In experiments on CoS2 (Pa-3), the volume is 14.16 Å³/atom (295 K, diffraction). At the AM05 level, CoS2 (Pa-3) shows an average volume per atom of 13.0 A^3/atom.